Computed values

Al<sub>8</sub>Ge (aluminum germanide) (I4/mmm, tetragonal) by DFT-r2SCAN -> bulk modulus 89 GPa
Ca-Mg-Pd compound CaMgPd (Pnma, orthorhombic), (1 0 1) slab by BEEF-vdW, on RPBE's structures -> adsorption energy of H by BEEF-vdW -0.46 eV, adsorption energy of CO by BEEF-vdW -0.81 eV, adsorption energy of H less that of CO by BEEF-vdW 0.35 eV
KSCN (Pbcm), (112) surface by DFT-r2SCAN -> surface energy 0.15 J/m²
barium azide (P2<sub>1</sub>/m, monoclinic) by DFT-HSE06 -> computed least direct gap 5.10 eV, computed band gap with spin-orbit coupling 5.10 eV
HfTaC<sub>2</sub> (hafnium tantalum carbide) (R-3m, rhombohedral), (10-14) slab by PET-MAD, on structures that it relaxed and DFT didn't (remark: on (10−14), O next to Hf, H to C and Hf) -> barrier to splitting adsorbed H2O by a learned potential, which relaxed the structures 0.43 eV, transition-state energy for splitting H2O by a learned potential, which relaxed the structures -0.34 eV
Sr<sub>2</sub>ScIrO<sub>6</sub> (strontium scandium iridium oxide) (C2/m, monoclinic), (0 2 1) slab by DFT-r2SCAN -> surface energy 1.48 J/m²
Zr3C2 (C2/m) by DFT-r2SCAN -> elongation of the equilibrium shape 1.1, flatness of the equilibrium shape 1.021, share of the equilibrium shape on its main form of face 32 %, mean surface energy of the equilibrium shape 1.87 J/m², formation energy of a 5 nm particle -0.576 eV per atom, sphericity of the equilibrium shape 0.86
Bi<sub>2</sub>Al<sub>4</sub>O<sub>9</sub> (bismuth aluminum oxide) (Pbam, orthorhombic), substitutional vanadium impurity at the bismuth site by the study of a defect (r²SCAN, against HSE06's band edges) -> defect's formation energy in mid-gap, under the growth that favours it 2.12 eV
Mn3Ni20P6 (Fm-3m) by DFT-r2SCAN -> density 7.70 g/cm³, energy above competing phases -7 meV/atom, cohesive energy 4.68 eV/atom, states at Fermi level 0.23 per eV per atom
MgZnSn2O6 (R3) by DFT-HSE06 -> computed least direct gap 3.96 eV
ScTi<sub>3</sub>N<sub>4</sub> (scandium titanium nitride) (Cmmm, orthorhombic), (2 0 1) slab by DFT-r2SCAN -> work function 2.50 eV
ordered Zr<sub>0.75</sub>Ti<sub>0.25</sub> (Pm-3m, cubic) by DFT-r2SCAN -> shear modulus 33 GPa, Young's modulus 89 GPa
Li2GeS3 (Cmc21) by DFT-HSE06 -> computed least direct gap 3.76 eV
Rb-Au-Bi compound RbAu<sub>2</sub>Bi<sub>4</sub> (P4<sub>2</sub>/mnm, tetragonal), (1 0 0) slab by r²SCAN+rVV10 -> work function 3.17 eV
zinc aluminate spinel (Fd-3m, cubic) by r²SCANh -> volume 9.3 Å³ per atom [measured: volume = 9.46 Å³/atom (diffraction)]
CoRu3 (P63/mmc), (0001) surface by RPBE -> adsorption energy of H by RPBE -0.503 eV